Computed values

Crystal & Symmetry & Case & Theory & Remark & Result & measured \\
\hline
TiWPt2Si4 & P4/mmm & Ta substituting for Ti, 1 in 4 & r2SCAN & - & length of lattice vector a 4.144 Å; c 6.536 Å; avg. dopant–NN distance (14 neighbors) 2.857 Å; volume change per atom 0.358 % & - \\
ZnIn7 & Fm-3m & - & r2SCAN & - & length of lattice vector a 9.255 Å & - \\
Pd$_2$Au$_3$Cu & C2/m, #12 & Ag-for-Pd substitution (site 1 of 3), 1 in every 12 substituted & r2SCAN & - & length of lattice vector a 4.091 Å; lattice constant b 12.33 Å; c 7.481 Å; avg. dopant–NN distance (12 neighbors) 2.868 Å; volume change per atom 0.417 % & - \\
chalcostibite CuSbS$_2$ & - & Au-for-Sb substitution, 1 in every 8 substituted & r2SCAN & - & length of lattice vector a 6.107 Å; lattice constant b 3.767 Å; c 14.71 Å; avg. dopant–NN distance (3 neighbors) 2.366 Å; volume change per atom 0.701 % & - \\
Ti2Mo & I4/mmm & - & r2SCAN & - & length of lattice vector a 3.216 Å; c 9.539 Å; mass density 6.454 g/cm3; mean nearest-neighbor separation 2.693 Å; shortest nearest-neighbor distance 2.693 Å & - \\
rocksalt InP & - & Ca-for-In substitution, 1 in every 16 substituted & r2SCAN & - & length of lattice vector a 5.511 Å; avg. dopant–NN distance (6 neighbors) 2.883 Å; volume change per atom 1.015 % & - \\
HfV$_8$W$_3$ & P3m1, #156 & - & r2SCAN & - & length of lattice vector a 4.998 Å; c 8.079 Å; mass density 10.81 g/cm3; mean nearest-neighbor separation 2.604 Å; average distance between W and its 16 nearest neighbours 2.944 Å & - \\
Pb$_4$Sn$_2$S$_3$Se$_3$ & P1, #1 & - & PBEsol & - & length of lattice vector a 4.197 Å; lattice constant b 7.289 Å; c 11.14 Å & - \\
Ga$_3$PAs$_2$ & Cmc2$_1$, #36 & - & HSE06 & - & length of lattice vector a 3.957 Å; lattice constant b 20.55 Å; c 6.510 Å; mass density 4.894 g/cm3; mean nearest-neighbor separation 2.410 Å; shortest nearest-neighbor distance 2.368 Å & - \\
In3GaSe4 & P3m1 & Hg substituting for Ga, 1 in 4 & r2SCAN+D3(BJ) & - & length of lattice vector a 3.989 Å; c 16.42 Å; avg. dopant–NN distance (4 neighbors) 2.706 Å; volume change per atom 0.055 % & - \\
Al5N3O3 & Pmm2 & P substituting for O (2-fold site), 1 in 12 & r2SCAN & - & length of lattice vector a 3.059 Å; lattice constant b 9.458 Å; c 4.377 Å; avg. dopant–NN distance (2 neighbors) 2.251 Å; volume change per atom 2.073 % & - \\
Ti2CN & P3m1 & Sn substituting for Ti (site 1 of 6), 1 in 24 & r2SCAN & - & length of lattice vector a 3.038 Å; c 14.91 Å; avg. dopant–NN distance (6 neighbors) 2.205 Å; volume change per atom 1.340 % & - \\
Ta2Pd9Zn & P4/mmm & - & r2SCAN & - & length of lattice vector a 3.917 Å; c 11.73 Å & - \\
Ru$_2$Co$_7$Cu$_7$ & P3m1, #156 & Ir-for-Co substitution (site 5 of 7), 4.76% Ir-doped & PBEsol & - & length of lattice vector a 2.536 Å; c 32.76 Å; avg. dopant–NN distance (12 neighbors) 2.552 Å; volume change per atom 0.588 % & - \\
BaMg$_2$Ag$_4$Zn & R-3m, #166 & Pt-for-Ag substitution (13-fold site), 1 in every 16 substituted & r2SCAN & - & length of lattice vector a 4.645 Å; c 28.91 Å; avg. dopant–NN distance (13 neighbors) 2.988 Å; volume change per atom -0.734 % & - \\
Al$_4$HfZr$_2$C$_6$ & R-3m, #166 & - & r2SCAN & - & length of lattice vector a 3.331 Å; c 49.04 Å & - \\
beta-ZnP2 & P21/c & Be substituting for Zn (site 1 of 2), 1 in 8 & r2SCAN & - & length of lattice vector a 8.735 Å; lattice constant b 7.211 Å; c 7.490 Å; avg. dopant–NN distance (4 neighbors) 2.223 Å; volume change per atom -2.205 % & - \\
Ba$_2$TlNbO$_6$ & R-3, #148 & Rb-for-Ba substitution, 1 in every 8 substituted & r2SCAN & - & length of lattice vector a 5.967 Å; c 14.57 Å; avg. dopant–NN distance (12 neighbors) 3.058 Å; volume change per atom 0.086 % & - \\
ZnCN2 & R-3m & - & HSE06 & - & length of lattice vector a 3.266 Å; c 13.99 Å; mass density 4.064 g/cm3; mean nearest-neighbor separation 1.463 Å; average distance between Zn and its 6 nearest neighbours 2.188 Å & - \\
Pt6AuGa & P4/mmm & Li substituting for Au, 1 in 4 & r2SCAN & - & length of lattice vector a 3.941 Å; c 7.828 Å; avg. dopant–NN distance (12 neighbors) 2.766 Å; volume change per atom -1.103 % & - \\
ZrMnZn$_4$ & F-43m, #216 & - & r2SCAN & - & length of lattice vector a 7.129 Å & - \\
TaWMoN3 & P3 & - & r2SCAN & - & length of lattice vector a 5.151 Å; c 2.879 Å & - \\
LuFe$_4$Al$_8$ & I4/mmm, #139 & - & PBEsol & - & length of lattice vector a 8.566 Å; c 4.957 Å & a = 8.726, c = 5.044 Å (diffraction) \\
Al8C3N4 & R-3m & - & r2SCAN & - & length of lattice vector a 3.213 Å; c 55.35 Å & a = 3.211, c = 55.08 Å (X-ray diffraction) \\
TiPt$_3$Cu$_2$ & P2/m, #10 & - & r2SCAN & - & length of lattice vector a 3.934 Å; lattice constant b 3.609 Å; c 6.222 Å; mass density 15.06 g/cm3; mean nearest-neighbor separation 2.667 Å; average distance between Cu and its 12 nearest neighbours 2.708 Å & - \\
rock-salt SnSe & Fm-3m & Nb substituting for Sn, 12.5% Nb & r2SCAN & - & length of lattice vector a 5.953 Å; avg. dopant–NN distance (6 neighbors) 2.836 Å; volume change per atom -3.048 % & - \\
NbCu2 & P6/mmm & Hf substituting for Nb, 1 in 12 & r2SCAN & - & length of lattice vector a 4.266 Å; c 2.584 Å; avg. dopant–NN distance (14 neighbors) 2.774 Å; volume change per atom 0.703 % & - \\
Hf$_2$IrPd & C2/m, #12 & - & r2SCAN & - & length of lattice vector a 13.47 Å; lattice constant b 3.244 Å; c 8.810 Å; mass density 14.92 g/cm3; mean nearest-neighbor separation 2.717 Å; interaxial angle β in the conventional cell 130.7 degrees & - \\
InGa$_3$PAs$_3$ & Pmm2, #25 & Pb-for-Ga substitution (next to 3 As and 1 P), 1 in every 12 substituted & r2SCAN & - & length of lattice vector a 4.085 Å; lattice constant b 8.180 Å; c 5.783 Å; avg. dopant–NN distance (4 neighbors) 2.742 Å; volume change per atom 3.027 % & - \\
AgGaTe2 & I-42d & Lu substituting for Ag, 1 in 8 & r2SCAN & doubtful: the k-mesh, or the interpolation on it, may be too coarse & length of lattice vector a 6.425 Å; c 12.28 Å & - \\
SrLa$_2$S$_2$F$_4$ & I4/mmm, #139 & Bi-for-S substitution, 1 in every 8 substituted & HSE06 & - & length of lattice vector a 4.090 Å; c 20.04 Å; avg. dopant–NN distance (9 neighbors) 3.222 Å; volume change per atom 3.024 % & - \\
MgZn$_3$S$_4$ & P-43m, #215 & Bi-for-S substitution, 1 in every 16 substituted & r2SCAN & - & length of lattice vector a 5.517 Å; avg. dopant–NN distance (4 neighbors) 2.676 Å; volume change per atom 3.272 % & - \\